Computed values

formula	symmetry	theory	result	experiment
Sc2CuGa8	P4/mmm	r2SCAN	theoretical band gap 0.00 eV	-
YAgSn (10-10) surface	P-62m	r2SCAN	surface energy 1.22 J/m2	-
Ba6AgP2	P-31m	r2SCAN	formation energy -0.72 eV/atom	-
Ti3SiN2 (10-11) surface	P63/mmc	r2SCAN	surface energy 1.91 J/m2	-
Mg4HfN4	Cmcm	HSE06	theoretical least direct gap 2.92 eV; theoretical band gap with spin-orbit coupling 2.87 eV	-
TaBeGa (101) surface	Imma	r2SCAN	surface energy 2.43 J/m2	-
Zr2Ir6B (111) surface	Fm-3m	RPBE	adsorption energy of H by RPBE -0.636 eV	-
As16S17	P2	r2SCAN+rVV10	share of the equilibrium shape on its main form of face 21 %	-
Mg5CdS6	C2/m	the RPA on the rivals' mixture (on r2SCAN's orbitals)	energy above the rivals' mixture by the RPA 26 meV per atom	-
PbSnS2	P21/m	r2SCAN+rVV10	bulk modulus 35 GPa	-
Mg16SeS15 (211) surface	I-43m	r2SCAN	surface energy 0.91 J/m2	-
TaSbO4	Pnna	HSE06	theoretical band gap 4.18 eV	TaSbO4 (Pna21): band gap 3.7 eV (powder, diffuse reflectance)